| crystal | symmetry | case | method | remark | result | lab value |
|---|---|---|---|---|---|---|
| 6H-ZnS | P63mc | Ta substituting for Zn (site 3 of 3), 1 in 18 | HSE06 | doubtful: the moment doesn't fit the electron count, so bands are partly filled on this k-mesh | computed maximum bandgap in the neighbourhood of the Fermi energy 1.711 eV; computed energy separation between the highest filled and lowest empty states 0.000 eV; net spin magnetization integrated over the cell 1.5 μ_B; highest spin magnetic moment among all atomic sites 0.932 μ_B | undoped ZnS (6H, P63mc): band gap = 3.84 eV |
| Ti4NiAg | P4/mmm | - | EAM (force field) | - | bulk elastic modulus 105 GPa | - |
| Hf3S2Se2Te2 | C2 | neutral antisite S on the Te sublattice (S_Te), 27-atom cell, chemical potentials of the pure elements | HSE06+D3(BJ) | doubtful: it includes the strain energy of another functional's geometry | E_form -1.17 eV | - |
| double perovskite Sr2CeIrO6(010) surface | - | film thickness 8.8 Å | PBEsol | - | WF 4.06 eV | - |
| TiSnS2Se2 | P3m1 | Sb substitutional on Se (Sb_Se) (site 3 of 4), on 1 of 16 sublattice sites | rVV10 | doubtful | energy of substitution 0.95 eV | - |
| Ni6AuCu2Sn3 | I4/mmm | - | r2SCAN | - | density of states within about 0.4 eV of the Fermi energy 0.540 states/eV per atom | - |
| CsGaSe2 | C2/c | Bi substitutional on Se (Bi_Se), on 1 of 16 sublattice sites | HSE06 | - | energy of substitution 2.55 eV | - |
| Ta2GaC MAX phase | - | Ge substitutional on Ga (Ge_Ga), on 1 of 8 sublattice sites | r2SCAN | - | density of states within about 0.4 eV of the Fermi energy 0.353 states/eV per atom | - |
| CsMnBr3 | P63/mmc | - | WC | not the ground state | highest spin magnetic moment among all atomic sites 4.499 μ_B | ordered moment = 3.3 μB (for Mn, extrapolated to 0 K, by neutron scattering) |
| NaPb2O6I | P21/c | F substitutional on O (F_O) (site 3 of 3), on 1 of 24 sublattice sites | HSE06 | doubtful: a label or description may not fit the structure that was computed | mean separation between the doped site and its nearest neighbour (NN) 2.117 Å | - |
| Y3CuAl5 | P-62m | - | HSE06 | - | density of states within about 0.2 eV of the Fermi energy 0.348 states/eV per atom | - |
| Y3In3TiS8 | R-3m | Se substituting for S (5-fold site), 1 in 16 | HSE06 | - | computed maximum bandgap in the neighbourhood of the Fermi energy 0.503 eV; computed energy separation between the highest filled and lowest empty states 0.503 eV | - |
| BaPbSr2Hf2S8 | Amm2 | - | PET-OMat-S (machine-learned potential) | doubtful: the cell and its end members may not have kept one structure | E_mix (ref. BaSrHfS4 and PbSrHfS4, both Cmmm) -2.773 meV per atom | - |
| CsVSe2(100) surface | C2/c | film thickness 10.5 Å | r2SCAN+D3(BJ)-ATM | - | density of states within about 0.2 eV of the Fermi energy 0.469 states/eV per atom; spin polarization near E_F 99.96 %; highest spin magnetic moment among all atomic sites 2.038 μ_B | - |
| Pb5Se4Te(001) surface | I4/mmm | film thickness 15.4 Å | HSE06 | - | computed minimum direct energy gap 0.796 eV | - |
| Pb2CdS2Se | P1 | (010) surface, 8.4 Å film | GAM | doubtful: it includes the strain energy of another functional's geometry | γ_surf 0.18 J/m2 | - |
| NbMo3S2Se6 | P-6m2 | As substitutional on Se (As_Se) (site 3 of 3), on 1 of 18 sublattice sites | rev-vdW-DF2 | - | density of states within about 0.4 eV of the Fermi energy 0.341 states/eV per atom | - |
| damiaoite (PtIn2) | - | As substitutional on Pt (As_Pt), on 1 of 8 sublattice sites | PBEsol | - | density of states within about 0.4 eV of the Fermi energy 0.339 states/eV per atom | - |
| FeRh4Si2 | R-3m | (10-11) surface, 3.5 Å film | r2SCAN | - | γ_surf 2.07 J/m2 | - |
| Co2Se3(0001) surface | R-3c | film thickness 5.2 Å | r2SCAN | - | magnetic moment per atom 0.58 μB per atom | - |
| TiWCoPt | Pmmm | - | LDA | - | computed energy band gap 0.00 eV | - |
| Sr3As2 | Immm | (100) surface, 9.1 Å film | HISS | doubtful: it includes the strain energy of another functional's geometry | γ_surf 0.77 J/m2 | - |
| CrAg8(001) surface | I4/mmm | film thickness 4.1 Å | PBEsol | - | highest spin magnetic moment among all atomic sites 4.066 μ_B | - |
| SnSi8C | R3m | (11-20) surface, 7.5 Å film | SCAN+rVV10 | - | WF 5.12 eV | - |